Calculated properties

In2TiNb12O33 in Cmmm, #65
functional: r2SCAN
magnetic moment per atom: 0.0 μB per atom

fergusonite lutetium orthotantalate in C2/c, #15
functional: G₀W₀@r²SCAN (with r²SCAN's spin-orbit coupling added)
calculated minimum direct band gap (G0W0+SOC): 6.43 eV
calculated E_g,dir − E_g (G0W0+SOC): 0.13 eV

Cu2Ge3O8 in C2/m, #12
functional: r²SCAN+U+rVV10
mean atomic volume: 11 Å^3/atom

Dy2NiSn6 in Cmmm, #65
functional: r2SCAN
ΔE_f: -0.5 eV/atom

LiAg3Ta4O12 in R3c
functional: DD-r²SCANH with spin-orbit coupling
calculated energy gap: 4.1 eV

Ca3SbN in P6_3/mmc, #194
functional: r2SCAN
mean atomic volume: 24 Å^3/atom
experiment: Ca3SbN (Pm-3m): volume 22.87 Å³/atom (diffraction)

LaMoO5 in P21/c
functional: HSE06
calculated lowest direct bandgap: 3.81 eV

Pd2IrO6 in P4_2/mnm, #136, (210)-oriented surface
functional: PBEsol
surface energy σ: 1.2 J/m2

Sc4O4N in R-3m, #166
functional: r2SCAN
magnetic moment per atom: 0.0 μB per atom

Ga(OH)2F in Cc, #9
functional: HSE06
calculated energy gap: 5.8 eV

Cu3GeS4 in I-42m, #121
functional: r2SCAN
magnetic moment per atom: 0.0 μB per atom

gamma′-divanadium pentoxide
functional: r2SCAN
Wulff-averaged surface energy: 0.35 J/m2
relative area of the most exposed facet family in the Wulff construction: 37 %
flatness of the equilibrium crystal habit: 1.25
elongation of the equilibrium crystal habit: 1.52
equilibrium morphology sphericity: 0.86
5 nm particle formation energy: -2.417 eV/atom

HfSnS3 in P2_1/m, #11
functional: r²SCAN+rVV10
ΔE_f: -1.3 eV/atom

β-Ag2Te in P21/c
functional: HSE06
remark: without spin-orbit coupling
calculated energy gap: 0.2 eV
experiment: band gap 0.06 eV

Sc2ZrMoN4 in P-1, #2
functional: r2SCAN
bulk modulus B: 243 GPa

WMo2Te6 in Cmcm, #63
functional: DD-RSH-CAM with spin-orbit coupling
calculated energy gap: 1.0 eV